delta-NbN: theory against experiment

Cohesive energy: calculated: DFT-r2SCAN 6.72 eV/atom; RPA, on the r²SCAN structure 6.92 eV/atom; the RPA on formation and cohesion (on r²SCAN's orbitals) 6.92 eV/atom; r²SCAN+rVV10 6.97 eV/atom | experiment: 7.49 eV per atom (NaCl type); 7.405 eV per atom (NaCl type)
Shear modulus: calculated: PET-MAD-S 1.6 (machine-learned potential) 74.43 GPa; PBE+SOC 119.9 GPa; revTPSS 136 GPa; rev-vdW-DF2 126.9 GPa; WC 131.9 GPa; HSE06+D3 171 GPa; r²SCANh 137 GPa; DFT-PBE 125.2 GPa; DFT-HSE06 144.9 GPa; BEEF-vdW 123 GPa; DFT (LDA) 143.9 GPa; DFT-r2SCAN 131 GPa; DFT-PBEsol 136.9 GPa; rVV10 115 GPa | experiment: 165 GPa (Voigt average of elastic constants measured by neutron scattering)
C11: calculated: DFT-r2SCAN 677.6 GPa; r²SCAN+D3 733 GPa; PBE+SOC 639.3 GPa; r²SCAN+rVV10 722 GPa; PW91 640.9 GPa; DFT-PBE 648.6 GPa; revPBE 619.3 GPa; LAK 652 GPa; DFT-PBEsol 716.2 GPa; DFT (LDA) 755.2 GPa; optB88-vdW 653.5 GPa; r²SCAN+SOC 678.1 GPa; rVV10 626 GPa; revPBE+D3 771 GPa | experiment: 608 GPa (295 K, neutron scattering)